Computed values

DFT-HSE06 run on Co2Pt4Ni3 in C2/m finished: net magnetization = 0.99 μB/atom
DFT-r2SCAN run on Ti4V3C3N4 in R3m, Sn substituting for Ti (site 1 of 4), 25% Sn finished: density of electronic states g(E) within roughly 0.4 eV on either side of the Fermi level = 0.447 states/eV per atom
rMS-RPBEl run on HfTaB4 in P6/mmm, No. 191, (11-20) surface, 9.3 Å thick (remark: doubtful: it includes the strain energy of another functional's geometry) finished: surface energy per unit area = 2.74 J m-2
DFT-HSE06 run on Si5CGe4 in I-4, No. 82, neutral C monovacancy (V(C)), 40-atom supercell finished: calculated largest spacing between adjacent energy levels near the Fermi level = 0.244 eV, calculated gap between the highest occupied and lowest unoccupied levels = 0.000 eV
DFT-PBEsol run on Rb2LiSb in Cmcm, No. 63 finished: ΔE_f = -0.46 eV atom⁻¹
DFT-PBEsol run on CrCu7 in Fm-3m, No. 225, neutral Cu antisite on the Cr site (Cu(Cr)), 32-atom supercell finished: density of electronic states g(E) within roughly 0.4 eV on either side of the Fermi level = 0.386 states/eV per atom, spin polarization around the Fermi energy = 0.88 %, total magnetic moment per cell = 11.71 Bohr magnetons, largest atomic spin magnetic moment = 3.191 Bohr magnetons
DFT-HSE06 run on MnSeO4 in Pnma, No. 62 (remark: not the ground state) finished: lattice parameter a = 9.266 Å, lattice parameter b = 7.074 Å, c lattice constant = 5.038 Å; vs measured: a = 9.219 Å (powder, X-ray and neutron diffraction, on the paper's own axes)
rev-vdW-DF2 run on Ge4SSe3 in Cmc21 finished: ΔE_f = -0.28 eV atom⁻¹